Simulation summary

LDA gives Ge₅Si (010) (Imm2) (6.1 Å film, hydrogen-capped) an electron affinity of 3.4 eV.

HSE06 predicts that anti-Ruddlesden–Popper Ca₄As₂O (100) (11.2 Å film) has an ionisation energy of 3.1 eV.

PBEsol gives AgAl (112̄0) (P6̄m2) (4.4 Å film) a mean NN distance of 2.625 Å, an extent of the slab's atomic coordinates along the surface normal of 2.879 Å and a minimum interatomic distance of 2.620 Å.

r2SCAN predicts that an In substitutional on Hf (site 1 of 2) in ordered Hf₀.₇₅Zr₀.₂₅O₂ (Pmm2) (1 in 6) (remark: doubtful: it includes the strain energy of another functional's geometry) has a substitution energy E_sub of 8.3 eV.

PBE gives TiFe6Ge6 (P6/mmm) a density of states within about 0.4 eV of the Fermi energy of 0.880 states/eV per atom, a spin polarization P close to the Fermi level of -16.76 % and a maximum spin magnetic moment on a single atom of 1.852 Bohr magnetons. In the lab, it shows an ordered moment of 1.68 μB (for Fe, 2 K, powder neutron diffraction).

PET-OMAD-S (machine-learned potential) gives ZrTe2 (P-3m1) (remark: doubtful: it includes the strain energy of another functional's geometry) an E_form of -0.9 eV/atom. In the lab, it shows a formation enthalpy of -294.1 kJ/mol (powder, 298.15 K, fluorine combustion calorimetry).

HSE06@PBE predicts that the (11-20) surface of CaCdF4 (R-3m) (7.6 Å film) has a calculated smallest direct gap of 6.403 eV.

PBE+D3(BJ) gives CdZnSeTe (112̄0) (P3m1) (4.4 Å film) an electron affinity of 3.4 eV.